DFT results

Crystal & Symmetry & System & experiment & Method & Remark & Result \\
\hline
HP-Bi2O3 & P31c & - & Bi2O3 (P-421c): volume = 16.91 Å³/atom (diffraction) & r²SCAN0+SOC & - & average volume per atom 16 A^3/atom \\
ZnPSe$_3$ & R$\bar{3}$, no. 148 & - & - & r²SCAN+D3(BJ) & - & hole effective mass (harmonic mean over directions) 0.627 m0; highest Gamma-point phonon wavenumber of the calculated cell 483.8 cm^-1 \\
zincblende gallium monoarsenide & - & +1.5% shear deformation between [110] and [001] & - & DFT-LDA & - & strain energy per atom 0.902 meV per atom; τ$_{shear}$ 0.849 GPa \\
Ba$_2$RuGaO$_6$ & Fm$\bar{3}$m, no. 225 & - & - & GGA-PBEsol & not the ground state & lowest optical-branch frequency at the BZ center (negative for an imaginary mode) 128.4 cm^-1 \\
Hf$_2$MnRh & P4/mmm, no. 123 & -0.8% strain applied along the [110] axis & - & HSE & - & average volume per atom 16 A^3/atom \\
MnFeF6 & R-3 & - & - & BLYP & not the ground state & density of electronic states g(E) within roughly 0.2 eV on either side of the Fermi level 0.780 states/eV per atom; spin polarization near E$_F$ -22.23 %; largest atomic spin magnetic moment 3.863 μB \\
Mo$_2$SnPbO$_8$ & P2$_1$, no. 4 & - & - & HSE & - & calculated band-gap energy 4.4 eV \\
K$_4$IBrCl$_2$F$_4$ & Amm2, no. 38 & - & - & rev-vdW-DF2 & - & average volume per atom 24 A^3/atom \\
HgCd$_2$S$_2$Se & Imm2, no. 44 & - & - & DFT-LDA & - & bulk elastic modulus 65 GPa \\
Al$_2$NP & Pmn2$_1$, no. 31 & (001) in-plane biaxial strain of +3%, no out-of-plane cell relaxation & - & evGW0@r²SCAN & - & calculated band-gap energy 1.5 eV \\
Na$_2$AgCl$_3$ & I4/mmm, no. 139 & - & - & r²SCAN & - & unit cell dimension a 3.947 Å; unit cell dimension c 16.75 Å; ρ$_{calc}$ 3.311 g/cm3; mean distance to the closest neighbouring atom 2.776 Å; average distance from Cl to its 6 nearest neighbors 2.791 Å \\
rutile germanium(IV) oxide & P4$_2$/mnm, no. 136 & +4.5% shear deformation between [001] and [110] & unstrained GeO2 (rutile, P42/mnm): highest zone-centre phonon = 870 cm⁻¹ (single crystal, nonpolarized backscattering Raman) & SevenNet-l3i5+D3(BJ) (machine-learned potential) & without LO-TO splitting & highest-frequency Γ mode without LO–TO splitting 816 cm^-1 \\
barium metatantalate & C2/m, no. 12 & - & - & r²SCAN & without LO-TO splitting & highest-frequency Γ mode without LO–TO splitting 851 cm^-1 \\
BiGaO$_3$ & Cm, no. 8 & P = 3 GPa & - & SevenNet-0+D3(BJ) (machine-learned potential) & - & average volume per atom 13 A^3/atom \\
HgMn3STe3 & Amm2 & - & - & GGA-PBEsol & not the ground state & density of electronic states g(E) within roughly 0.2 eV on either side of the Fermi level 0.418 states/eV per atom; spin polarization near E$_F$ -37.22 %; largest atomic spin magnetic moment 4.317 μB \\
Sr$_4$Zn & Pm$\bar{3}$m, no. 221 & using the Sr$_4$Ag cell parameters & - & GGA-PBEsol & - & Drude plasma energy ħω_p averaged over directions 2.338 eV; direction-averaged resistivity scaling figure of merit (ρ$_{0λ}$) 21.36 10⁻¹⁶ Ω m² \\
ordered Hf$_{0.5}$Ti$_{0.5}$PdW & Imm2, no. 44 & +1.5% strain applied along the [010] axis & - & r²SCAN & - & maximum distance from Hf to its first-shell neighbors 3.273 Å; strain averaged over the two transverse directions -0.401 % \\
Ga$_3$B$_2$As$_5$ & R3m, no. 160 & - & - & r²SCAN & - & E$_{form}$ -0.1 eV per atom \\
LiSrP & P-6m2 & +1.2% biaxial strain in the (11-20) plane & - & GGA-PBEsol & without LO-TO splitting & highest-frequency Γ mode without LO–TO splitting 431 cm^-1 \\
La$_2$AuGe & Fm$\bar{3}$m, no. 225 & - & - & DFT-LDA & - & E$_{form}$ -0.8 eV per atom \\
Ir$_2$PtAl$_4$ & R$\bar{3}$m, no. 166 & - & - & GGA-PBEsol & - & E$_{form}$ -0.9 eV per atom \\
RbVCl$_3$ & P6$_3$/mmc, no. 194 & - & - & DFT-LDA & not the ground state; doubtful: it includes the strain energy of another functional's geometry & E$_{form}$ -1.8 eV per atom \\
HgPb$_2$Br$_4$ & C2/m, no. 12 & - & - & vdW-DF3-opt2 & - & average volume per atom 37 A^3/atom \\
ordered Rb$_{1.5}$K$_{0.5}$Se & P$\bar{4}$m2, no. 115 & using the Rb$_3$KS$_2$ cell parameters & - & HSEsol & - & calculated band-gap energy 2.8 eV \\
TiAgF6 & P-1 & +1.5% biaxial strain in the (001) plane & - & PBEsol+SOC & - & net magnetization 0.1 μB/atom \\
alpha-TiPt & - & +4.5% axial strain along [001] at fixed cross-section & - & HSE & without LO-TO splitting & highest-frequency Γ mode without LO–TO splitting 248 cm^-1 \\
Sn$_6$STe$_5$ & C2/m, no. 12 & - & - & GGA-PBEsol & - & E$_{form}$ -0.3 eV per atom \\
ordered Hg$_{0.75}$Zn$_{0.25}$Se$_{0.25}$Te$_{0.75}$ & Pmm2, no. 25 & - & - & r²SCAN & - & maximum distance from Zn to its first-shell neighbors 2.678 Å \\
WNiPt$_3$ & Cm, no. 8 & - & - & EAM (force field) & - & bulk elastic modulus 234 GPa \\
CdGe$_2$I$_6$ & C2/m, no. 12 & - & - & r²SCAN+rVV10 & - & calculated band-gap energy 2.3 eV \\
Hf$_2$TiN & Cmmm, no. 65 & - & - & OFR2 & - & average volume per atom 16 A^3/atom \\
NbW$_3$TiC$_5$ & P3m1, no. 156 & - & - & GGA-PBEsol & - & net magnetization 0.0 μB/atom \\